DFT results

In experiments on Fe2N (P-31m), the volume is 9.75 Å³/atom (diffraction).
Q: What does DFT (PBEsol) give for Fe2N in P-31m?
A: The volume is 9.1 Å³/atom.

Task: estimate the PW91 result for In2Ga3As5 in R3m (+1% biaxial strain in the (0001) plane).
Answer: volume 26.9 Å³/atom

Q: What does DFT (PBEsol) give for Zr4CN3 in Pm-3m (+1.2% biaxial strain in the (001) plane)?
A: The volume is 12.3 Å³/atom.

Q: What does vdW-DF give for GaInP2 in P3m1, trigonal (+3% biaxial strain in the (0001) plane)?
A: The volume is 26.3 Å³/atom.

Task: estimate the PET-OMat-S (machine-learned potential) result for Nb2TaN3 in P2/m, monoclinic.
Answer: volume 11.0 Å³/atom

Q: What does PET-MAD-S 1.6 (machine-learned potential) give for SnGeO4 in P21/c, monoclinic (-1.6% biaxial strain in the (001) plane)?
A: The volume is 9.6 Å³/atom.

As measured, SrO (Fm-3m) at ambient pressure has a volume of 17.18 Å³/atom (diffraction).
Q: What does SCAN give for rock salt SrO (at 10 GPa)?
A: The volume is 15.7 Å³/atom.

Experimentally, MnCsI3 (P63/mmc) has a volume of 40.42 Å³/atom (diffraction).
Q: What does DFT (PBE) give for MnCsI3 in P63/mmc, hexagonal?
A: The volume is 42.3 Å³/atom.

Q: What does rigid-ion Morse (force field) give for SnZrSr2O6 in Pmm2, orthorhombic (remark: doubtful)?
A: The volume is 14.0 Å³/atom.

Q: What does DFT (PBEsol) give for Si2CGe in Pmn21 (-0.75% biaxial strain in the (001) plane)?
A: The volume is 14.5 Å³/atom.

In experiments on unstrained Te2P2O9 (Cc), the volume is 13.21 Å³/atom (298 K, diffraction).
Q: What does PET-OMat-S (machine-learned potential) give for Te2P2O9 in Cc, monoclinic (+1.5% uniaxial strain along [100])?
A: The volume is 14.0 Å³/atom.

When AlSr3As3 (Cmce) is measured, the volume is 28.48 Å³/atom (200 K, diffraction).
Task: estimate the DFT (r2SCAN) result for AlSr3As3 in Cmce, orthorhombic.
Answer: volume 28.9 Å³/atom

When YNi2Si2 (I4/mmm) is measured, the volume is 14.97 Å³/atom (diffraction).
Q: What does r²SCAN+rVV10 give for YNi2Si2 in I4/mmm?
A: The volume is 14.7 Å³/atom.

As measured, unstrained ZnK3H5 (I4/mcm) has a volume of 17.83 Å³/atom (diffraction).
Task: estimate the DFT (PBEsol) result for ZnK3H5 in I4/mcm, tetragonal (-0.75% biaxial strain in the (100) plane).
Answer: volume 16.3 Å³/atom

Q: What does DFT (PBE) give for ZnSiN2 in P3m1, trigonal (-1% uniaxial strain along [0001])?
A: The volume is 10.7 Å³/atom.

Q: What does RPBE give for Zn3CuNi2 in P4/mmm, tetragonal?
A: The volume is 12.8 Å³/atom.